First-principles data

Within DFT (r2SCAN), monoclinic LaYCo [#8] is found to have a V/N of 26.8 Å3/atom.
orthorhombic Gd2YMg3Rh2Cu [#38] was studied in DFT (r2SCAN), where its V/N equals 20.9 Å3/atom.
tetragonal Pd5SnSe [#123] was studied in DFT (r2SCAN), where its V/N equals 16.7 Å3/atom.
Within r²SCAN+rVV10, triclinic C24H20N6O2 [#2] is found to have a V/N of 9.0 Å3/atom.
Within DFT (r2SCAN), rhombohedral Pd2AuSi4 [#166] is found to have a V/N of 16.4 Å3/atom.
Within DFT (r2SCAN), tetragonal LaInSn2 [#123] is found to have a V/N of 27.4 Å3/atom.
triclinic Eu3NpO7 [#2] was studied in DFT (r2SCAN), where its V/N equals 15.0 Å3/atom.
tetragonal La2Co2GeSi [#99] was studied in DFT (r2SCAN), where its V/N equals 20.5 Å3/atom.
Within r²SCAN+rVV10, orthorhombic Ba2ZnP2 [#36] is found to have a V/N of 29.6 Å3/atom.
Within DFT (r2SCAN), monoclinic Tc2O2F3 [#15] is found to have a V/N of 11.6 Å3/atom.
orthorhombic ZrGaSb [#43] was studied in DFT (r2SCAN), where its V/N equals 20.5 Å3/atom.
Within DFT (r2SCAN), trigonal Ta3WCr8 [#156] is found to have a V/N of 13.5 Å3/atom.
triclinic C16H22N2O5 [#1] was studied in r²SCAN+rVV10, where its V/N equals 8.4 Å3/atom. In the lab, C16H22N2O5 (P1) shows a volume of 9.39 Å³/atom (293 K, diffraction).
rhombohedral Rb2MgHf2O6 [#148] was studied in DFT (r2SCAN), where its V/N equals 15.7 Å3/atom.
Ca5As3 [P63/mcm] was studied in r²SCAN+rVV10, where its V/N equals 26.0 Å3/atom.
hexagonal BaGeSb [#187] was studied in r²SCAN+rVV10, where its V/N equals 32.6 Å3/atom.
Within DFT (r2SCAN), triclinic Ca3Y3N5 [#2] is found to have a V/N of 16.9 Å3/atom.
Within DFT (r2SCAN), monoclinic TlBeInF4 [#11] is found to have a V/N of 16.7 Å3/atom.
Within r²SCAN+rVV10, CsBCl4 [P42/nmc] is found to have a V/N of 29.3 Å3/atom.
Within DFT (r2SCAN), tetragonal Sc3MgGa12 [#123] is found to have a V/N of 17.1 Å3/atom.
Within r²SCAN+rVV10, hexagonal La6NiBi2 [#189] is found to have a V/N of 31.7 Å3/atom.
Within r²SCAN+U, rhombohedral BaFe2Nb2(PO4)6 [#146] is found to have a V/N of 13.7 Å3/atom.
Within r²SCAN+rVV10, cubic Fr2RbGdCl6 [#225] is found to have a V/N of 37.0 Å3/atom.
Nb2Sb2S7 [Imm2] was studied in r²SCAN+rVV10, where its V/N equals 25.4 Å3/atom.